DFT results

Ca3BN3 (P4/mmm) (-1.2% biaxial strain in the (001) plane) was studied in PBE+rVV10L, where its theoretical Eg^dir equals 0.460 eV. WC-type NbN (P-6m2) (+2% biaxial strain in the (11-20) plane) was studied in PET-OMAD-S (machine-learned potential), where its strain energy per atom equals 16.91 meV per atom and its mean biaxial stress (tension positive) equals 12.36 GPa. α-Zr2N2S (+1% biaxial strain in the (0001) plane) was studied in mBJ, where its theoretical E_gap equals 1.2 eV. In experiments on Zr2N2S (P63/mmc), the optical gap is 2.9 eV (film, nanostructure, 99 nm, ellipsometry). Within revPBE, cadmoselite (cadmium selenide) (at 2 GPa) is found to have a me* of 0.07 m₀. In experiments on CdSe (P63mc) at ambient pressure, the electron mass is 0.13 m_e (mean value). Ti2Pt2GeSi (P-4m2) (+4.5% shear strain between [001] and [110]) was studied in DFT-PBEsol (remark: without LO-TO splitting), where its top zone-centre optical mode equals 342 cm⁻¹. orthorhombic SiS2 (Ibam) (+2.4% biaxial strain in the (100) plane, other dimensions held) was studied in DFT (LDA), where its theoretical Eg^dir equals 2.800 eV. Within hybrid DFT (HSE06), antifluorite lithium oxide is found to have a theoretical Eg^dir of 7.058 eV. Within DFT-PBEsol, α-potassium bifluoride (at 4 GPa) is found to have a C33 of 67.57 GPa, a C44 of 17.34 GPa, a νH of 0.328, a longitudinal sound velocity vl (polycrystalline) of 5.277 km/s, a polycrystalline transverse sound velocity of 2.670 km/s and a Debye temperature derived from elastic moduli of 389.7 K. Within DFT (r2SCAN), AlAs (aluminum arsenide) (-0.75% biaxial strain in the (001) plane) is found to have a volume per atom of 23 Å3/atom. When unstrained AlAs (F-43m) is measured, the volume is 22.67 Å³/atom (diffraction). cubic C (carbon) (Fd-3m, cubic) (at 4 GPa) was studied in GW (G0W0 from LDA), where its theoretical Eg^dir equals 7.397 eV. As measured, C (diamond, Fd-3m) at ambient pressure has a smallest direct gap of 7.4 eV (300 K). Within DFT-PBEsol, orthorhombic ZrTiN (Pmn2_1, orthorhombic) is found to have a min. optical phonon freq. at Γ (imag. as negative) of 61.08 cm⁻¹, a λep of 0.373 and an electron mean free path at 300 K of 5.325 nm. Within DFT-PBEsol, CaCd2P2 (P-3m1) (+1.2% biaxial strain in the (0001) plane) (remark: without LO-TO splitting) is found to have a top zone-centre optical mode of 251 cm⁻¹. Within PET-OMat-S (machine-learned potential), wurtzite zinc sulfide (P6_3mc, hexagonal) (-3% uniaxial strain along [0001]) is found to have a lattice thermal conductivity (κxx + κyy + κzz)/3 at 300 K of 32.70 W m⁻¹ K⁻¹, a phonon thermal conductivity κph in the plane normal to c at 300 K of 33.28 W m⁻¹ K⁻¹, a c-axis lattice thermal conductivity at 300 K of 31.54 W m⁻¹ K⁻¹ and an average lattice thermal conductivity of the isotopically pure crystal at 300 K of 35.91 W m⁻¹ K⁻¹. As measured, unstrained ZnS (cubic, F-43m) has a thermal conductivity of 27 W/(m K) (300 K). As measured, unstrained ZnS (phase not stated) has a thermal conductivity of 27 W/(m K) (polycrystal, CVD, multispectral grade). As measured, unstrained ZnS (wurtzite, P63mc) has a thermal conductivity of 27 W/(m K) (in the basal plane). 2H delafossite copper indium oxide was studied in DFT (r2SCAN), where its cell parameter a equals 3.312 angstrom, its lattice parameter c equals 11.59 angstrom, its crystallographic density Dx equals 6.348 g cm⁻³ and its average nearest-neighbor distance ⟨dNN⟩ equals 1.923 angstrom. Within GFN1-xTB (tight binding), Al3P2As (I-4m2) is found to have a min. optical phonon freq. at Γ (imag. as negative) of 82.01 cm⁻¹. MgO (magnesium oxide) (+3% shear strain between [110] and [001]) was studied in DFT-PBEsol, where its longitudinal sound velocity vl (polycrystalline) equals 9.520 km/s, its polycrystalline transverse sound velocity equals 5.907 km/s and its Debye temperature derived from elastic moduli equals 919.7 K. As measured, unstrained MgO (Fm-3m) has a transverse speed of sound of 5.76 km/s (293 K). As measured, unstrained MgO (periclase, Fm-3m) has a Debye temperature of 946 K (single crystal). As measured, unstrained MgO (rock salt, Fm-3m) has a longitudinal speed of sound of 9.67 km/s (300 K, Hill average of single-crystal constants, ultrasonic pulse). Within DFT-PBEsol, ZnCu (Pmma) is found to have a formation energy per atom of -0.1 eV/atom. Experimentally, ZnCu (Pm-3m) has a formation enthalpy of -23 kJ/mol. CdAs2O6 (P-31m) (at 6 GPa) was studied in GLLB-SC, where its theoretical E_gap equals 4.1 eV. ZnSe (zinc selenide) was studied in PET-OMat-S (machine-learned potential), where its volume per atom equals 24 Å3/atom. In experiments on it, the volume is 22.55 Å³/atom (diffraction). ScAgS2 (P3m1) was studied in PBE0, where its theoretical E_gap equals 3.2 eV. hexagonal WC (P-6m2) was studied in DFT (r2SCAN) (remark: without LO-TO splitting), where its top zone-centre optical mode equals 619 cm⁻¹. Within DFT (r2SCAN), NaLi2P (Fm-3m) is found to have a C44 of 33.30 GPa, a νH of 0.203, a longitudinal sound velocity vl (polycrystalline) of 6.616 km/s, a polycrystalline transverse sound velocity of 4.037 km/s and a Debye temperature derived from elastic moduli of 535.7 K. tetragonal HfRuPdSi2 (I-4m2, tetragonal) was studied in DFT-PBE, where its volume per atom equals 16 Å3/atom. Within DFT (r2SCAN), rhombohedral NaNCO (R3m, rhombohedral) (+2% biaxial strain in the (11-20) plane) is found to have an out-of-plane strain ε⊥ for the (11-20) orientation of -1.741 %. Within PBEsol+D3, rock-salt SrO (Fm-3m) (-0.5% biaxial strain in the (111) plane) is found to have a reciprocal of the direction-averaged inverse hole effective mass of 0.793 m₀, a strain energy per atom of 0.492 meV per atom and a mean biaxial stress (tension positive) of -0.969 GPa. Within DFT-PBEsol, LaI3 (P63/m) is found to have a theoretical Eg^dir of 2.262 eV. cubic Rh4Al3Zn (Im-3m, cubic) was studied in DFT-PBEsol, where its formation energy per atom equals -1.0 eV/atom. Within PBEsol on HSE06 bands + spin-orbit coupling, rhombohedral B2AsSb (R3m, rhombohedral) (+1.5% uniaxial strain along [0001]) is found to have an electron mobility averaged over all directions at 300 K of 629.4 cm² V⁻¹ s⁻¹, an electron mobility along the stress direction at 300 K of 713.3 cm² V⁻¹ s⁻¹, an average electron mobility perpendicular to the stress at 300 K of 587.4 cm² V⁻¹ s⁻¹, a direction-averaged hole drift mobility at 300 K of 3278 cm² V⁻¹ s⁻¹, a longitudinal hole mobility μh (along the stress, T = 300 K) of 1208 cm² V⁻¹ s⁻¹ and a μp (⊥ stress, avg., 300 K) of 4312 cm² V⁻¹ s⁻¹. Within GFN1-xTB (tight binding), 2H-SiC (P63mc) (+2% biaxial strain in the (0001) plane) is found to have a volume per atom of 12 Å3/atom. Measurements on unstrained SiC (P63mc) find a volume of 10.34 Å³/atom (diffraction). Within PBE+D3(BJ), rock-salt strontium telluride is found to have a volume per atom of 36 Å3/atom. Within EAM (force field), cubic TiWCuNi (F-43m, cubic) is found to have a volume per atom of 14 Å3/atom. B2 TiRu (at 3 GPa) was studied in DFT (r2SCAN), where its DOS within ~0.2 eV of EF equals 0.225 states/eV per atom, its average Fermi velocity equals 7.603 10⁵ m/s, its free-carrier plasma energy averaged over all directions equals 4.812 eV and its bulk resistivity × MFP, directional mean equals 16.08 10⁻¹⁶ Ω m².